Calculated properties

formula	symmetry	case	theory	remark	result	experiment
HfPbSr2O6	P4/mmm	-	DFT-PBEsol	-	V/N 14.4 Å³/atom	-
Sn3Sr2BaO6	C2	-1.2% (001) biaxial strain	DFT-r2SCAN	-	lattice parameter a 9.788 angstrom; cell parameter along the b axis 5.783 angstrom; cell length c 7.378 angstrom; volumetric mass density 6.083 g/cm^3; average nearest-neighbour interatomic distance 2.187 angstrom; d_min(O–first shell) 2.040 angstrom	-
Na4MoWO8	F-43m	-1.2% uniaxial strain along [110]	DFT-r2SCAN	-	calculated direct gap Eg,dir 4.953 eV	-
Ni2Mn3Si	Fd-3m	+1% (001) biaxial strain	DFT-PBEsol	-	volumetric mass density 7.007 g/cm^3; average nearest-neighbour interatomic distance 2.376 angstrom; d_min(Si–first shell) 2.293 angstrom; maximum first-shell Si–neighbour separation r_max 2.311 angstrom; ε⊥ (normal to the (001) plane) -0.716 %	-
Ge2BiInS5	P3m1	-	TASK	doubtful	average electron effective mass 0.31 m₀	-
TiAlSnLaO6	F-43m	-	DFT-PBEsol	-	calculated bandgap energy 1.97 eV	-
rhombohedral GeTe	-	-	WC	-	polycrystalline shear modulus in the Voigt-Reuss-Hill approximation 37.71 GPa; Hill Young's modulus EH 91.93 GPa; elastic tensor component C11 116.0 GPa; elastic tensor component C12 26.11 GPa; elastic tensor component C13 35.53 GPa	shear modulus = 23.4 GPa (ultrasonic pulse-echo time of flight), Young's modulus = 50.9 GPa (resonant ultrasound spectroscopy at room temperature)
HfMoN2	P-3m1	-	DFT-r2SCAN	-	lattice parameter a 2.959 angstrom; cell length c 5.751 angstrom; volumetric mass density 11.52 g/cm^3; average nearest-neighbour interatomic distance 2.229 angstrom; d_min(Hf–first shell) 2.240 angstrom; maximum first-shell Hf–neighbour separation r_max 2.240 angstrom	-
Ge5Si	I-4m2	-	DFT-r2SCAN	-	V/N 22.3 Å³/atom	-
PtNi	R-3m	-	PW91	-	density of electronic states g(E) within roughly 0.2 eV on either side of the Fermi level 1.529 states/eV per atom; mean carrier speed at the Fermi energy 3.003 10⁵ m/s; spin polarization around the Fermi energy -63.20 %; maximum local spin moment 0.801 μB	Ni0.5Pt0.5 (alloy, Fm-3m): ordered moment = 0.28 μB (for Ni, magnetic diffuse neutron scattering)
W3Nb2	Fmmm	-	DFT-r2SCAN	-	density of electronic states g(E) within roughly 0.2 eV on either side of the Fermi level 0.503 states/eV per atom	-
Hf2LaKO6	Amm2	initial space group Amm2	DFT-PBE	doubtful	average electron effective mass 0.78 m₀	-
SnHf2O6	Immm	-	DFT-r2SCAN	-	lowest zone-center optical phonon frequency (negative if imaginary) -186.6 1/cm	-
Au4C2N3F3	P-62m	-	r2SCAN+D4	doubtful: it includes the strain energy of another functional's geometry	enthalpy of formation 0.52 eV/atom	-
Pb2AlNbO6	Amm2	-	DFT (LDA)	-	enthalpy of formation -2.53 eV/atom	-
GaIn2ScO6	R3	-2.4% (0001) biaxial strain	r2SCAN+D3(BJ)	-	V/N 11.3 Å³/atom	-